DFT results

orthorhombic SrSnO3 (Pnma) was studied in PBEsol+D3(BJ), where its computed band gap equals 2.13 eV. In experiments on SrSnO3 (Pnma), the band gap is 3.9 eV (powder, 295 K, UV-Vis-NIR reflectance).

Within PBEsol0, Al3PBiSb (P3m1) is found to have a computed band gap of 0.81 eV.

Within HSE06@PBE, YGa4BN6 (P3m1) is found to have a computed band gap of 2.81 eV.

SrPbTi2O6 (Imm2) was studied in PBE, where its computed band gap equals 2.15 eV. Experiment gives Pb0.5Sr0.5TiO3 (alloy) an optical gap of 3.55 eV (film).

Within PBE, Pb2LaNbO6 (C2/m) (+1% biaxial (010) strain at constant perpendicular cell length) is found to have a computed band gap of 2.13 eV.

Within HSE06@PBE, cubic WO3 is found to have a computed band gap of 2.17 eV. Measurements on WO3 (P21/c) find a band gap of 2.8 eV (n-type).

Within WC, BaPbH4 (P-6m2) (lattice parameters set to SrPbH4 values) is found to have a computed band gap of 0.00 eV.

Within HSE06@PBE, Ge2CO2 (I-4m2) (-3% biaxial (001) strain at constant perpendicular cell length) is found to have a computed band gap of 2.94 eV.

Within PBEsol, BaSrZr2O6 (Fm-3m) is found to have a computed band gap of 3.25 eV.

TaNbP2 (P1) was studied in HSE06, where its computed band gap equals 0.00 eV.

CdZnSSe (P3m1) (+1% equibiaxial strain in (0001)) was studied in rSCAN, where its computed band gap equals 1.54 eV. In experiments on Cd0.5Zn0.5S0.5Se0.5 (wurtzite, P63mc), the band gap is 2.45 eV (film, 300 K, optical transmission).

bulk Janus 3R-MoSSe was studied in TPSS, where its computed band gap equals 0.65 eV. Measurements on MoSSe (P3m1) find a band gap of 1.96 eV (film, 1 layer, 13 K, scanning tunnelling spectroscopy).

KNi2Se2 (I4/mmm) (+2.4% equibiaxial strain in (001)) was studied in LDA, where its computed band gap equals 0.00 eV. In experiments on unstrained KNi2Se2 (I4/mmm), the band gap is 0 eV (a metal, no gap).

Within LAK, ZrPtS4 (P2/m) (+2.25% shear strain between [010] and [001]) is found to have a computed band gap of 0.94 eV.

Within HSE06, Sc2AlN3 (P-3m1) (ε_[1-100] = +3%, uniaxial) is found to have a computed band gap of 1.41 eV.

Y3LaO6 (R3) was studied in PBEsol, where its computed band gap equals 4.13 eV.

Within HSE06@PBE, Pb2SiN2Cl2 (C2/m) (at 2 GPa) is found to have a computed band gap of 3.37 eV.

K4AgAuBi2 (C2/m) (+0.5% biaxial strain in the (100) plane) was studied in HSE06@PBE, where its computed band gap equals 1.41 eV.

double perovskite Cs2CuBiCl6 was studied in optB88-vdW, where its computed band gap equals 0.95 eV.

CsCdF2I (Pmmm) (-1% equibiaxial strain in (001)) was studied in PBE0@PBE, where its computed band gap equals 3.92 eV.

WMoS4 (Pm) was studied in LDA, where its computed band gap equals 0.77 eV. Measurements on WMoS4 (alloy, P63/mmc) find a band gap of 1.4 eV (photoluminescence at ambient conditions).

Mg3ZnO4 (Pm-3m) (at 10 gigapascals) was studied in PBE+D4, where its computed band gap equals 2.35 eV.

Na6MnTe4 (P63mc) (ferromagnetically ordered) was studied in PBEsol, where its computed band gap equals 1.25 eV.

Hg4SSe3 (P3m1) (-2.4% equibiaxial strain in (0001)) was studied in r2SCAN, where its computed band gap equals 0.00 eV.

Within AM05, Sc3InN4 (R-3m) is found to have a computed band gap of 0.57 eV.

InGaO3 (R32) (+2.4% equibiaxial strain in (0001)) was studied in HSE06@PBE, where its computed band gap equals 2.54 eV. In the lab, unstrained InGaO3 (β-Ga2O3 type, C2/m) shows a band gap of 3.3 eV (approximate).

Within PBE+D3(BJ), Ti2SSe2Te (Cm) (lattice parameters set to Hf2SSe2Te values) is found to have a computed band gap of 0.00 eV.

Within PBE+D2, SbInNi2O6 (R3) (+3% equibiaxial strain in (0001)) (remark: doubtful: the gap is so narrow that the bands may be crossed or inverted) is found to have a computed band gap of 0.09 eV.

ErNi4Ag (F-43m) (-1.5% equibiaxial strain in (001)) was studied in PBEsol, where its computed band gap equals 0.00 eV.

In2PAs (P-4m2) was studied in HSE06, where its computed band gap equals 0.43 eV.

defect chalcopyrite ZnIn2Se4 (+0.75% equibiaxial strain in (001)) was studied in optB88-vdW, where its computed band gap equals 0.99 eV. Experiment gives unstrained ZnIn2Se4 (defect chalcopyrite, I-4) a band gap of 1.82 eV (298 K).

Within PBEsol, Ca2SbCl (P3m1) is found to have a computed band gap of 1.33 eV.